First-principles data

Compound & Space group & System & experimental value & Method & Result \\
\hline
Pd5In2 & Cccm & - & - & DFT (LDA) & electronic DOS in a window of about ±0.4 eV centered on the Fermi energy 0.399 states/eV per atom \\
ZnSiO3 & Pnma & - & ZnSiO3 (amorphous): refractive index 1.65 (at 589 nm) & DFT (r2SCAN) & onset energy of strong light absorption (abs. coeff. 10/μm) 6.280 eV; reflectance at 589 nm 9.706 %; n(589 nm) 1.905; imaginary part of the refractive index at 589 nm 0.000; n(193 nm) 2.224 \\
NbHf3N4 & C2/c & - & - & DFT (PBEsol) & formation enthalpy -1.81 eV/atom \\
C10H8BrN3O2 & P21/m & +2% biaxial strain in the (001) plane & unstrained C10H8BrN3O2 (P21/m): volume 11.25 Å³/atom (295 K, diffraction) & PET-OMAD-S+D3(BJ) (machine-learned potential) & volume per atom 10.7 Å3/atom \\
AlNi6Mg5 & Immm & on the lattice of Mg5Pt6Al & - & DFT (r2SCAN) & electronic DOS in a window of about ±0.4 eV centered on the Fermi energy 0.465 states/eV per atom; Voigt–Reuss–Hill shear modulus 40.95 GPa; isotropic Young's modulus in the Voigt–Reuss–Hill (VRH) scheme 98.45 GPa; polycrystalline Poisson's ratio ν (Hill average) 0.202; polycrystalline P-wave velocity 4.908 km s⁻¹; v_t (polycrystal) 2.998 km s⁻¹ \\
GaMn4Ge3 & R3 & +1.2% biaxial strain in the (10-10) plane & - & DFT (PBEsol) & volume per atom 13.0 Å3/atom \\
FeIrPdGa & F-43m & - & - & hybrid DFT (HSE06) & formation enthalpy -0.51 eV/atom \\
V3Te2Se2 & C2/m & spins alternating (010) planes & - & DFT (r2SCAN) & magnetic moment 0.00 μB per atom \\
CrV2TiC4 & R3m & +1.5% biaxial strain in the (0001) plane, other dimensions held & - & DFT (r2SCAN) & calculated band gap 0.00 eV \\
Ag3PS4 & Pmn2_1 & -3.6% uniaxial strain along [010], other dimensions held & - & DFT (r2SCAN) & m_e* 0.26 mₑ \\
Sn7Si2C & R3m & - & - & SOGGA & volume per atom 27.6 Å3/atom \\
IrNbSr2O6 & Fm-3m & - & - & SevenNet-l3i5 (machine-learned potential) & K_0 180 GPa \\